Simulation summary

| Formula | Symmetry | Theory | Result | experiment |
|---|---|---|---|---|
| Sr4Fe3ReO12 | Im-3m | r²SCAN+U | largest atomic moment 3.90 μB; magnetisation 0.00 T; lead of parallel spins over the best other order -171 meV per magnetic atom | - |
| LiScMg2 | Fm-3m | r2SCAN | net magnetic moment 0.00 μB per atom | - |
| BaTiO3 (barium titanium oxide) | Amm2 | r2SCAN | bulk modulus 119 GPa | bulk modulus 116 GPa (orthorhombic perovskite, 225 K, high-pressure neutron powder diffraction) |
| Ba5Mn2Te2F10 | R-3m | r2SCAN | formation energy -3.39 eV per atom | - |
| orthorhombic CrVO4 | Cmcm | r²SCAN+U | swelling on filling with Li 3.3 %; mean voltage on filling with Li 2.26 V; mean binding energy of Li in the voids 2.26 eV per atom; Li atoms taken up per formula unit 1; energy above rivals once filled with Li 107 meV per atom | - |
| calcite-type vanadium(III) borate | - | PBE | net magnetic moment 0.40 μB per atom | net moment 0.362 μB/atom (from static magnetisation) |
| CsNiVF6 | Imma | r²SCAN+U | bulk modulus 59 GPa | - |
| HfB2O5 | P4/nbm | r2SCAN | density 5.81 g/cm³; energy above competing phases 23 meV/atom; cohesive energy 7.14 eV/atom | - |